crystal & symmetry & system & method & result & experiment \\
\hline
L10 PdZn & P4/mmm & -1.6% uniaxial strain along [001] & GGA-PBEsol & a 2.870 angstrom; c lattice constant 3.318 angstrom; ρ 10.44 g/cm3; ⟨d$_{NN}$⟩ 2.621 angstrom; distance from palladium to the closest atom in its first coordination shell 2.621 angstrom; longest Pd bond length in the first coordination shell 2.870 angstrom & unstrained PdZn (P4/mmm): a = 2.899, c = 3.346 Å (diffraction) \\
Li$_4$Sr & No. 194 & +2.4% uniaxial strain along [0001] & GGA-PBEsol & calculated band gap 0.00 eV & - \\
ZrTi$_3$Si$_3$Ge & No. 6 & +1.6% biaxial strain in the (001) plane, other dimensions held & GGA-PBEsol & near-Fermi-level density of states (DOS, window half-width ≈ 0.2 eV) 0.305 states/eV per atom; strain energy E$_s$ 8.391 meV atom⁻¹; direction-averaged in-plane stress σ$_{ip}$ (positive for tension) 5.351 GPa & - \\
NbCoCu & No. 74 & +1.6% biaxial strain in the (001) plane & DFT-LDA & magnetization M 0.00 μ_B/atom & - \\
lead metavanadate & No. 62 & +3.6% shear strain between [001] and [010] & GGA-PBEsol & hole effective mass (harmonic mean over directions) 1.666 m_0; strain energy E$_s$ 2.220 meV atom⁻¹; shearing stress 1.558 GPa & - \\
SnTaSe$_4$ & - & 2D sheet & GGA-PBEsol & WF 5.39 eV & - \\
WGeSi & No. 107 & +1.5% biaxial strain in the (001) plane, other dimensions held & revPBE & near-Fermi-level density of states (DOS, window half-width ≈ 0.2 eV) 0.176 states/eV per atom; mean Fermi speed 4.512 10⁵ m/s; strain energy E$_s$ 9.114 meV atom⁻¹; direction-averaged in-plane stress σ$_{ip}$ (positive for tension) 6.480 GPa & - \\
gupeiite (triiron silicide) & - & - & SevenNet-l3i5 (machine-learned potential) & minimum optical phonon frequency ω$_{min}$ at the Γ point (imaginary modes negative) 177.7 cm-1 & - \\